First-principles data

Compound; Space group; Case; Theory; Remark; Result; experiment
Ni5Pd; P-3m1; -; RPBE; -; "density of states N(E) averaged over approximately EF ± 0.4 eV 1.603 states/eV per atom; spin polarization near EF -69.38 %; maximum local spin moment 0.770 μB"; -
Si₂GeO₆; C222, orthorhombic; +2% [100] uniaxial strain, lateral dimensions fixed; PET-OMat-S (machine-learned potential); -; "E_strained − E_unstrained 3.544 meV per atom; uniaxial stress (+ tensile, − compressive) 3.752 GPa"; -
titanium(IV) selenide; -; nanosheet, biaxially strained in plane by -1.5%; DFT-PBEsol; -; "average nearest-neighbour interatomic distance 2.522 Å; vertical distance between the top and bottom atoms 3.156 Å; shortest bond length from Se to its first coordination sphere 2.522 Å; maximum first-shell bond length around selenium 2.522 Å"; -
CdZnS2; R3m; +2.25% shear strain between [11-20] and [1-100]; HSE06@PBE; -; calculated band gap Eg 2.17 eV; -
Ti₂NbHf₂C₅; R3m, rhombohedral; +1.5% isotropic strain within the (0001) plane; DFT-PBE; -; mean atomic volume 11.6 A^3/atom; -
CuAu-type copper indium selenide; -; at 2 GPa; DFT-PBEsol; doubtful: the k-mesh, or the interpolation on it, may be too coarse; "VRH shear modulus G 20.11 GPa; E_Hill 55.25 GPa; elastic constant C11 108.2 GPa; elastic constant C12 47.33 GPa; elastic constant C13 64.47 GPa; elastic constant C33 88.17 GPa"; "CuInSe2 (I-42d) at ambient pressure: shear modulus = 21.81 GPa (polycrystal, 295 K, from pulse-echo speeds of sound); CuInSe2 (chalcopyrite, I-42d) at ambient pressure: Young's modulus = 68.8 GPa (ultrasound)"
GaIn₂Cu₃Se₆; P4̄m2, tetragonal; +0.5% isotropic strain within the (001) plane; revPBE+D3(BJ); -; "E_strained − E_unstrained 0.202 meV per atom; half-trace of the in-plane stress tensor (compression negative) 0.294 GPa"; -
rocksalt lanthanum monoarsenide; -; under biaxial strain of -3.6% in the (001) plane, other dimensions fixed; PBE+D3(BJ); doubtful; density of states N(E) averaged over approximately EF ± 0.2 eV 0.135 states/eV per atom; -
H2InFeS4; Pm; -; DFT-PBEsol; -; formation enthalpy -0.29 eV atom⁻¹; -
Zn₂Hg₂Cd₃Te₇; R3m, rhombohedral; +2.25% isotropic strain within the (0001) plane; DFT-PBE; doubtful: the gap is so narrow that the bands may be crossed or inverted; calculated direct band gap 0.067 eV; -
BAl₃N₄; Pm, monoclinic; -; DFT-PBE; -; avg. NN distance at the B site (4 neighbors) 1.686 Å; -
Ti₂ZrHf₂N₅; Cm, monoclinic; +2.4% isotropic strain within the (010) plane; DFT-PBE; -; "a 10.18 Å; b 4.408 Å; lattice parameter c 7.208 Å; density ρ 8.900 g/cc; average nearest-neighbour interatomic distance 2.205 Å; shortest bond length from N to its first coordination sphere 2.204 Å"; -
ordered Zr₀.₅Ti₀.₅O₂; Cm, monoclinic; +2.4% isotropic strain within the (010) plane; DFT-PBEsol; -; mean atomic volume 13.6 A^3/atom; -
SnHfSi₂O₈; I4̄m2, tetragonal; -; DFT-PBE; -; average electron effective mass 0.41 m₀; -
rutile vanadium(IV) oxide; -; uniaxial [001] strain of -1%; r²SCAN+rVV10; -; calculated band gap Eg 0.00 eV; unstrained VO2 (monoclinic, P21/c): band gap = 0.7 eV (low-temperature semiconducting phase)
H2TaNbSe6; R3; -; PBE+D3(BJ); -; formation enthalpy -0.31 eV atom⁻¹; -
CdAg₂Sc; Fm3̄m, cubic; -; WC; -; "density of states N(E) averaged over approximately EF ± 0.2 eV 0.621 states/eV per atom; average vF 5.295 10⁵ m/s"; -
YSc2N3; P-3m1; -; DFT-PBE; without LO-TO splitting; top zone-centre optical mode 604 1/cm; -
Li3Co2SbO6; C2/m; -; DFT-PBE; -; mean atomic volume 9.8 A^3/atom; -
PbSiC₂; P3m1, trigonal; -3% isotropic strain within the (0001) plane; DFT-PBE; -; "a 3.304 Å; lattice parameter c 5.759 Å; density ρ 7.907 g/cc; average nearest-neighbour interatomic distance 1.962 Å; shortest bond length from Pb to its first coordination sphere 2.169 Å; maximum first-shell bond length around lead 2.317 Å"; -
VTi₃O₈; Cmmm, orthorhombic; -1.2% isotropic strain within the (001) plane; MACE-MPA-0 (machine-learned potential); -; mean atomic volume 10.5 A^3/atom; -
Mo₃TaS₆Se₂; Pm, monoclinic; -1% isotropic strain within the (001) plane; GFN1-xTB (tight binding); -; mean atomic volume 17.6 A^3/atom; -
ZnHgMgTe₃; P3m1, trigonal; -1.5% isotropic strain within the (0001) plane; DFT-PBE; -; mean atomic volume 32.9 A^3/atom; -
ZrHfSiGe; Pm, monoclinic; -; DFT-PBE; -; density of states N(E) averaged over approximately EF ± 0.2 eV 0.272 states/eV per atom; -
TiZrHf₂O₈; P4̄2m, tetragonal; -3% isotropic strain within the (001) plane; SevenNet-l3i5 (machine-learned potential); -; mean atomic volume 10.6 A^3/atom; -
PbSnBa₂O₆; P4/mmm, tetragonal; -2% isotropic strain within the (100) plane; PET-MAD-S 1.6 (machine-learned potential); -; mean atomic volume 14.6 A^3/atom; -
B2 GaNi; -; -1% isotropic strain within the (110) plane; SevenNet-0 (machine-learned potential); -; lowest zone-center optical phonon frequency (negative if imaginary) 177.6 1/cm; -
RuTiAs; P6̄2m, hexagonal; at 2 GPa; PW91; -; mean atomic volume 15.1 A^3/atom; -
TiWNbCo9; P4mm; -; MACE-MPA-0 (machine-learned potential); -; mean atomic volume 11.9 A^3/atom; -
HgLi₂SiTe₄; I4̄2m, tetragonal; -; DFT-PBEsol; without LO-TO splitting; top zone-centre optical mode 374 1/cm; -
MoNbSe₄; -; nanosheet; DFT-PBEsol; -; density of states N(E) averaged over approximately EF ± 0.2 eV 0.624 states/eV per atom; -
GaTlSeTe; C2, monoclinic; +2.25% shear, axes [100] and [010]; PBE0@PBE; -; calculated direct band gap 1.613 eV; -